First-principles data

Ba2TiNbO6 (P4/mmm) | SevenNet-0 (machine-learned potential) | volume 13.8 Å³ per atom
In4AsP3 (P-43m) | GFN1-xTB (tight binding) | volume 26.9 Å³ per atom
CoSi2 (P-3m1), at 4 GPa | SevenNet-l3i5 (machine-learned potential) | volume 12.4 Å³ per atom; vs measured: CoSi2 (Fm-3m) at ambient pressure: volume 12.87 Å³/atom (diffraction)
ZnSnO2 (P4mm) | MACE-MPA-0+D3(BJ) (machine-learned potential) | volume 16.5 Å³ per atom
Pt3Ta5Si8 (Pm), +1.5% biaxial strain in the (001) plane | PET-OMAD-S (machine-learned potential) | volume 15.1 Å³ per atom
Sb2O5 (Cmcm) | CHGNet 0.3.0+D3(BJ) (machine-learned potential) | volume 13.9 Å³ per atom; vs measured: Sb2O5 (C2/c): volume 11.37 Å³/atom (diffraction)
PbC2O4 (P-1), -0.5% biaxial strain in the (001) plane | rev-vdW-DF2 | volume 13.1 Å³ per atom
NiMgSe2 (Cm) | PET-OMat-S (machine-learned potential) | volume 22.4 Å³ per atom
B2 MgAu (Pm-3m) | DFT (PBEsol) | volume 17.3 Å³ per atom; vs measured: volume 17.31 Å³/atom (diffraction)
zinc-blende GeC | GFN1-xTB (tight binding) | volume 12.4 Å³ per atom
GaIn2AlO6 (R3) | r2SCAN meta-GGA | volume 10.8 Å³ per atom
alpha-GeTe | r2SCAN meta-GGA | volume 27.7 Å³ per atom; vs measured: GeTe (Fm-3m): volume 26.81 Å³/atom (diffraction)
TaAlPb2O6 (P4/mmm), -0.5% biaxial strain in the (001) plane | PET-OMAD-S+D3(BJ) (machine-learned potential) | volume 11.9 Å³ per atom
Zn3SSe2 (I-4m2) | Stillinger-Weber (force field) | volume 21.9 Å³ per atom
Zr4Hf2C3N3 (C2/m), +1.2% biaxial strain in the (100) plane | PET-OMAD-S (machine-learned potential) | volume 12.3 Å³ per atom
TaHf2GeO8 (Pmm2) | DFT (PBEsol) | volume 10.7 Å³ per atom